First-principles data

PBE gives Cr7W6 (space group R-3m) (+0.75% biaxial strain in the (0001) plane) a calculated band-gap energy of 0.0 eV. PBEsol gives tungstic oxide (WO3) (space group Pm-3m) (+2% uniaxial strain along [001], other dimensions held) a min. optical phonon freq. at Γ (imag. as negative) of -354.8 cm⁻¹. r2SCAN predicts that HfO8Zr3 (space group I-42m) (remark: doubtful) has a hole eff. mass (directional harmonic avg.) of 1.630 mₑ. LDA gives WMoSe4 (space group P-6m2) (on the lattice of WMoS4) a calculated band-gap energy of 0.4 eV. In experiments on Mo0.5W0.5Se2 (monolayer, P63/mmc), the optical gap is 1.65 eV (monolayer, 12 K, photoluminescence). PBEsol gives AlIn2N3 (space group P-3m1) (+1.2% uniaxial strain along [11-20]) a cell parameter a of 3.146 Å, a lattice parameter c of 15.57 Å, a calculated density of 7.373 g/cm³, an average nearest-neighbor distance ⟨dNN⟩ of 2.201 Å, a shortest N–neighbor distance in the first coordination shell of 2.099 Å and a maximum first-shell bond length around nitrogen of 2.321 Å. HSEsol predicts that MgPb3S5Sn (space group I4mm) (on the lattice of Pb3CdSnS5) has a calculated lowest direct bandgap of 0.749 eV. PBE+D3(BJ) predicts that PtSTe (space group R3m) has an atomic volume of 20 Å³ per atom. PET-OMat-S (machine-learned potential) gives In2PAs (space group P3m1) an atomic volume of 28 Å³ per atom.